DFT results

1. CoS6Sr2W (No. 225), 8 GPa: LDA highest spin moment of any atom 0.427 μ_B
2. Mn2SeTe (P-6m2), +1.6% biaxial strain in the (0001) plane: rev-vdW-DF2 highest spin moment of any atom 3.972 μ_B
3. AlFeLa2O6 (No. 225), 2.5 GPa: PBEsol+U highest spin moment of any atom 3.893 μ_B
4. Li2MnO2 (No. 164): GGA-PBEsol highest spin moment of any atom 4.419 μ_B
5. NbO4Ti (No. 14), at the lattice parameters of AlNbO4: GGA-PBE highest spin moment of any atom 0.322 μ_B
6. Fe5La3O14Ti (No. 150): PBE+U highest spin moment of any atom 4.230 μ_B
7. Co2Mn2O7 (No. 43): r²SCAN highest spin moment of any atom 2.640 μ_B
8. CuO4Zn3 (No. 12): r²SCAN highest spin moment of any atom 0.647 μ_B
9. V2HF (P-4m2): GGA-PBE (remark: doubtful) highest spin moment of any atom 0.661 μ_B
10. MnSe2 (No. 227): HSE06 highest spin moment of any atom 3.608 μ_B [observed: MnSe2 (cubic, Pa-3): ordered moment 5 μB (for Mn, 4.2 K)]
11. MgMnTe2 (No. 115), +2.4% axial strain along [001] at fixed cross-section: r²SCAN highest spin moment of any atom 4.393 μ_B
12. CoLi2MnO3 (No. 19): r²SCAN highest spin moment of any atom 4.340 μ_B
13. NaFeTi3O8 (Cm): PBE+U highest spin moment of any atom 4.260 μ_B
14. CrSb5Ti10 (No. 97): GGA-PBE highest spin moment of any atom 0.000 μ_B
15. AsMnNi (No. 62): GGA-PBE highest spin moment of any atom 3.300 μ_B
16. In2MnTe4Zr (No. 121): revPBE highest spin moment of any atom 3.973 μ_B
17. NbO4V (No. 109): MS2 highest spin moment of any atom 1.771 μ_B
18. thortveitite-type Mn2O7P2 (No. 12), biaxially strained by +1% in the (100) plane: AM05 highest spin moment of any atom 4.596 μ_B, strain energy Es 1.384 meV/atom, average of the two in-plane principal stresses (tension taken as positive) 1.926 GPa
19. Cr2S3 (R-3), +1.6% uniaxial strain along [0001]: LDA highest spin moment of any atom 2.042 μ_B, strain energy Es 1.098 meV/atom, uniaxial stress σ (positive in tension) 1.498 GPa [observed: unstrained Cr2S3 (β, R-3): ordered moment 1.36 μB (for Cr, 4.2 K, Cr II site)]
20. F8Fe2KRb (No. 59): PBE+U highest spin moment of any atom 4.400 μ_B
21. F4MnNi (No. 65): RPBE highest spin moment of any atom 4.045 μ_B
22. GeCrTe3, sheet, +2% biaxial strain in its plane: GGA-PBE highest spin moment of any atom 2.880 μ_B, strain energy Es 6.459 meV/atom, avg. in-plane σ2D (tension > 0) 1.317 N/m
23. Co3LaSi (No. 129): GGA-PBE highest spin moment of any atom 1.200 μ_B
24. Mg4FeAlO7 (P63/mmc): r²SCAN highest spin moment of any atom 4.180 μ_B
25. Bi2MnTe4 (No. 166): LDA highest spin moment of any atom 4.181 μ_B [observed: ordered moment 4.04 μB (for Mn, 10 K, neutron powder diffraction)]
26. Al3Eu2Ga (No. 166): WC highest spin moment of any atom 7.086 μ_B
27. SrCr2Sn3 (P21212): GGA-PBE highest spin moment of any atom 2.880 μ_B
28. Cs2NaCrF6 (R-3m): r²SCAN highest spin moment of any atom 2.870 μ_B
29. MoSe4V (No. 187): r²SCAN+rVV10 highest spin moment of any atom 1.116 μ_B
30. AgCrSe2 (No. 160), ↑↓↑↓ spin stacking of (10-11) planes: HSE03 highest spin moment of any atom 3.057 μ_B [observed: AgCrSe2 (R3m): ordered moment 2.7 μB (for Cr, neutron diffraction)]
31. Br3Ti, sheet, -0.75% in-plane biaxial strain: GGA-PBEsol highest spin moment of any atom 0.736 μ_B, strain energy Es 0.956 meV/atom, avg. in-plane σ2D (tension > 0) -0.299 N/m
32. CoNi3O4 (P2/m), +1.5% uniaxial strain along [100]: GGA-PBEsol highest spin moment of any atom 2.289 μ_B, strain energy Es 0.942 meV/atom, uniaxial stress σ (positive in tension) 2.297 GPa